DFT results

- D022 VNi3 (space group I4/mmm), -0.75% biaxial strain in the (001) plane: TM cell volume per atom 10.8 Å^3/atom [measured: unstrained VNi3 (I4/mmm): volume = 11.14 Å³/atom (diffraction)]
- WC-type MoP: OFR2 cell volume per atom 14.3 Å^3/atom [measured: volume = 14.35 Å³/atom (diffraction)]
- CsKBrI (space group R3m): PBEsol+D3 (remark: without LO-TO splitting) highest Γ-point phonon frequency 128 cm⁻¹
- calcium yttrium gold germanide (CaYAu2Ge2) (space group P-3m1, no. 164): HSE06 (remark: without LO-TO splitting) highest Γ-point phonon frequency 200 cm⁻¹